Simulation summary

| Crystal | Space group | Case | Functional | Remark | Result | expt. |
|---|---|---|---|---|---|---|
| Hf2SSe3 | P-3m1 | P-3m1 order with 25% unlike pairs | HSE06@PBE | - | computed smallest direct gap 2.129 eV | Hf2SSe3 (alloy, P-3m1): band gap 1.35 eV (300 K, optical absorption edge) |
| InH2F | P4/mmm | - | r2SCAN meta-GGA | - | lowest optical phonon at the zone centre (negative if imaginary) 83.45 cm⁻¹ | - |
| boron antimonide | F-43m | - | DFT (PBE) | - | volume 18.3 Å³/atom | - |
| Cs3ZnBr5 (cesium zinc bromide) | I4/mcm | - | r2SCAN meta-GGA | doubtful | hole mass (harmonic mean over directions) 2.180 m_e | - |
| Hf2ZrTi2N5 (hafnium zirconium titanium nitride) | Imm2 | -0.8% biaxial strain in the (100) plane | r2SCAN meta-GGA | - | density of states within about 0.2 eV of the Fermi level 0.375 states/eV per atom; energy relative to the unstrained cell 2.697 meV/atom; mean in-plane stress, positive in tension -4.792 GPa | - |
| MgZn2Se3 (magnesium zinc selenide) | P3m1 | - | rSCAN | - | electron effective mass 0.15 m_e | - |
| TiRu3O8 (titanium ruthenium oxide) | Immm | +0.8% biaxial strain in the (001) plane | LAK | - | computed band gap 0.00 eV | - |
| B20 cobalt monosilicide | - | +1% biaxial strain in the (001) plane | PBE0 | - | computed band gap 0.00 eV | - |
| Hf4Ni7Ge6 (hafnium nickel germanide) | Im-3m | - | r2SCAN meta-GGA | - | formation energy -0.59 eV/atom | - |
| TaMo2C3 | P-6m2 | - | DFT (PBE) | - | lattice constant a 2.960 Å; lattice constant c 17.09 Å; density 10.47 g/cm³; mean distance to the nearest neighbour 2.205 Å; shortest distance from Ta to its first shell of neighbours 2.239 Å; longest distance from Ta to its first shell of neighbours 2.288 Å | - |
| 2H-WSe2 | P63/mmc | - | GW (G0W0 from PBE) | - | computed smallest direct gap 1.971 eV | smallest direct gap 1.73 eV (2H) |
| Nb4VCr2N7 (niobium vanadium chromium nitride) | C2/m | - | r2SCAN meta-GGA | doubtful: it includes the strain energy of another functional's geometry | formation energy -1.01 eV/atom | - |
| beta-tin | - | -1% biaxial strain in the (001) plane | DFT (PBEsol) | - | volume 26.5 Å³/atom | unstrained Sn (I41/amd): volume 27.06 Å³/atom (298 K, diffraction) |
| Cu2Co2AsSb | P4mm | +1.5% uniaxial strain along [110] | DFT-LDA | - | magnetic moment 0.07 μB/atom | - |
| rock-salt YSb | Fm-3m | - | revTPSS | - | bulk modulus 62 GPa | bulk modulus 66 GPa (NaCl type) |
| WReS4 (tungsten rhenium sulfide) | P21/m | - | r2SCAN+D3(BJ) | - | density of states within about 0.4 eV of the Fermi level 0.294 states/eV per atom | - |
| CrMnV2O8 (chromium manganese vanadium oxide) | C2/m | -0.5% biaxial strain in the (001) plane | MACE-MPA-0 (machine-learned potential) | - | energy relative to the unstrained cell 0.374 meV/atom; mean in-plane stress, positive in tension -0.934 GPa | - |
| Hf2NbN2 (hafnium niobium nitride) | R3m | on the lattice of Hf2ZrN2 | DFT (PBE) | - | computed band gap 0.00 eV | - |
| Cd3S3O10 | P21 | - | DFT (PBEsol) | - | volume 13.4 Å³/atom | - |
| Y3AlO6 (yttrium aluminum oxide) | R3 | - | DFT (PBEsol) | - | computed band gap 4.48 eV | - |
| GaAlN2 (gallium aluminum nitride) | P4/mmm | -3% uniaxial strain along [001] | GW (G0W0 from PBE) | - | computed smallest direct gap 2.721 eV | - |
| In4SbAs3 | P3m1 | +1.6% biaxial strain in the (0001) plane | DFT (PBEsol) | - | volume 30.5 Å³/atom | - |
| 4H-zinc(II) sulfide | - | - | WC | doubtful: it includes the strain energy of another functional's geometry | energy relative to the R3m (form 1) structure -0.12 meV/atom | - |
| La4Co2InGe4 | C2/m | - | DFT (PBE) | - | largest spin moment on one atom 0.810 μB | - |
| Y2ScInN4 (yttrium scandium indium nitride) | R3m | - | DFT (PBEsol) | - | volume 13.1 Å³/atom | - |
| intermetallic RuFe | Cmmm | - | DFT (PBE) | - | volume 13.2 Å³/atom | - |
| BaAl2SnO6 (barium aluminum tin oxide) | R32 | at 5 GPa | DFT (PBEsol) | - | volume 10.7 Å³/atom | - |
| CoFePdNi5 | P4/mmm | - | DFT (PBEsol) | - | density of states within about 0.2 eV of the Fermi level 1.305 states/eV per atom; spin polarisation near the Fermi level -76.96 %; largest spin moment on one atom 2.915 μB | - |
| MgZnO2 (magnesium zinc oxide) | R3m | +2.4% biaxial strain in the (0001) plane | PET-OMAD-S (machine-learned potential) | - | energy relative to the unstrained cell 9.939 meV/atom; mean in-plane stress, positive in tension 5.529 GPa | - |
| SnGe (tin germanide) | P63mc | +1.2% biaxial strain in the (11-20) plane | DFT (PBE) | without LO-TO splitting | highest zone-center phonon 218 cm-1 | - |
| LaLuAl2O6 | P4/mmm | - | SevenNet-0 (machine-learned potential) | - | lowest optical phonon at the zone centre (negative if imaginary) -111.9 cm⁻¹ | - |
| Pt6Ge2Si | P-6 | - | r2SCAN meta-GGA | - | density of states within about 0.2 eV of the Fermi level 0.193 states/eV per atom | - |